We ran PET-OMat-S (machine-learned potential) on Rb2CdSnIBr5 (space group Pmmm) and found that its ΔE_f is -1.3 eV atom⁻¹.

We ran PBEsol on Ga2Al2N3Sb (space group Pm) and found that its electronic DOS in a window of about ±0.2 eV centered on the Fermi energy is 0.161 states/eV per atom.

When Ni3In3Sn2 (space group Pm) is calculated with r²SCAN, the ΔE_f is 0.0 eV atom⁻¹.

When Nb3AsP2 (space group #5) (biaxial ε_∥ = +1.6%, (100) plane) is calculated with r²SCAN, the strain energy per atom is 8.910 meV atom⁻¹ and the mean in-plane stress (negative in compression) is 5.350 GPa.

We ran PBE on NiPb3P4 (space group #121) (biaxial ε_∥ = +1%, (100) plane) and found that its mean atomic volume is 26 Å3/atom.

We ran PBE on Pt2NiCu3 (space group #164) ((0001) plane strained biaxially by +2%, remaining dimensions unchanged) and found that its electronic DOS in a window of about ±0.2 eV centered on the Fermi energy is 0.872 states/eV per atom, its DOS spin polarization near E_F is -50.87 %, its highest spin moment of any atom is 0.758 μ_B, its strain energy per atom is 12.80 meV atom⁻¹ and its mean in-plane stress (negative in compression) is 7.464 GPa.

As measured, Al13Os4 (C2/m) has a band gap of 0 eV (a metal, no gap). When Al13Os4 (space group #12) is calculated with SCAN, the computed E_g is 0.0 eV.

As measured, NaBiS2 (alloy, Fm-3m) has a band gap of 1.4 eV (nanostructure, optical absorption). We ran GW (G0W0@PBE) on NaBiS2 (sodium bismuth sulfide) (space group #166) (under 4.5 GPa pressure) and found that its computed E_g is 2.1 eV.

We ran PBE on MnGeO4 (space group #65) (sheared by +3% between the [001] and [010] axes) and found that its magnetic moment is 0.0 μB per atom.

We ran LDA on Cd7ZnS8 (space group P3m1) and found that its mean atomic volume is 24 Å3/atom.

When ordered Na2S0.5Se0.5 (space group #123) ((001) plane strained biaxially by +2%, remaining dimensions unchanged) is calculated with PET-MAD-S 1.6 (machine-learned potential), the softest optical mode frequency at q = 0 (negative if unstable) is 108.8 1/cm.

When ordered Si0.875Ge0.125 (space group #215) is calculated with r²SCAN, the Poisson's ratio ν_H in the Hill approximation is 0.210, the Vickers hardness predicted by an empirical model is 10.25 GPa, the speed of sound (longitudinal, polycrystalline) is 8.214 km s⁻¹, the aggregate shear-wave velocity V_S is 4.979 km s⁻¹ and the Debye temperature from elastic wave velocities is 599.5 K.

We ran PBEsol on HfZr2O6 (space group #164) (under 2 GPa pressure) and found that its mean atomic volume is 11 Å3/atom.

When Hf4CN3 (space group #221) (using the Nb4CN3 cell parameters) is calculated with r²SCAN, the average distance from each atom to its closest neighbor is 2.214 Å and the average Hf-site bond length (6 nearest neighbors) is 2.214 Å.

When InGa3O6 (space group R3) (+1.5% biaxial strain in the (0001) plane) is calculated with WC, the hole effective mass m_h* harmonically averaged over directions is 1.808 m_e.

When HfZrGe2O8 (space group #12) is calculated with WC, the hole effective mass m_h* harmonically averaged over directions is 1.680 m_e.

We ran PBE on WGeSi (space group #38) (under uniaxial strain of +1% in the [010] direction) and found that its strain energy per atom is 1.659 meV atom⁻¹ and its σ (uniaxial, tension positive) is 3.753 GPa.

When InBBi2 (space group #160) is calculated with LDA (remark: doubtful), the electronic DOS in a window of about ±0.2 eV centered on the Fermi energy is 0.493 states/eV per atom.

When In2GaSb3 (space group #156) is calculated with SevenNet-l3i5 (machine-learned potential) (remark: without LO-TO splitting), the highest Γ-point phonon frequency is 172 1/cm.

We ran LDA on ordered Sn0.5Si0.5C (space group #160) and found that its bulk modulus B is 171 GPa.

When Ba2YInSe5 (space group #36) is calculated with r²SCAN, the longest Se–neighbour distance in the first coordination sphere is 2.959 Å.

We ran PET-OMat-S (machine-learned potential) on Pd2FeCo (space group #25) and found that its ΔE_f is 0.0 eV atom⁻¹.

When Fe3CoB4 (space group #44) is calculated with MACE-MPA-0 (machine-learned potential), the bulk modulus B is 253 GPa.

When ordered WSe0.75Te1.25 (space group #6) (biaxial ε_∥ = +1.5%, (001) plane) is calculated with r²SCAN+D3(BJ), the longest W–neighbour distance in the first coordination sphere is 2.881 Å and the strain perpendicular to the (001) plane is -1.253 %.